Calculated properties

With DFT-PBEsol, we obtain for the AlIn2Sc2N5 (100) surface (C2/m) (13.7 Å film) a calculated bandgap of 0.00 eV.
With PBE+D4, we obtain for Mg4CdO5 (Cm) a calculated bandgap of 1.87 eV.
Calculations on the GaSc2N3 (010) surface (Immm) (8.9 Å film) with DFT-r2SCAN yield a calculated bandgap of 1.33 eV.
Calculations on a free-standing 2D crystal of W2S3Se (Cm) (2 layers) with DFT-HSE06 yield a calculated bandgap of 1.84 eV.
With DFT (LDA), we obtain for a free-standing 2D crystal of Bi2Te2S (R-3m) (2 layers) a calculated bandgap of 0.49 eV. In experiments on bulk Bi2Te2S (R-3m), the band gap is 0.22 eV (polycrystal, from the Seebeck coefficient against temperature).
Calculations on the (100) surface of C54 TiGe2 (Fddd) (3.8 Å film) with optB88-vdW yield a calculated bandgap of 0.00 eV. Experiment gives bulk TiGe2 (Fddd) a band gap of 0 eV (metallic, no gap).
Calculations on the (11-20) surface of PtSeTe (P3m1) (3.9 Å film) with DFT-PBE yield a calculated bandgap of 0.33 eV.
Calculations on the (11-20) surface of Ga2AsSb (P3m1) (6.2 Å film) with DFT-r2SCAN yield a calculated bandgap of 0.70 eV. Measurements on bulk GaAs0.5Sb0.5 (alloy, F-43m) find a band gap of 0.81 eV.
With PBE0@PBE, we obtain for the fluorite CdF2 (111) surface (9.5 Å film) a calculated bandgap of 5.90 eV. When bulk CdF2 (Fm-3m) is measured, the band gap is 8.0 eV (approximate value).
Calculations on the ScKO2 (11-20) surface (R-3m) (9.6 Å film) with DFT (LDA) yield a calculated bandgap of 2.82 eV.
With DFT-PBEsol, we obtain for the CrN (11-20) surface (P-6m2) (7.9 Å film) (remark: doubtful) a calculated bandgap of 0.00 eV.
With DFT (LDA), we obtain for CdZn2MgO4 (Pm) a calculated bandgap of 0.64 eV.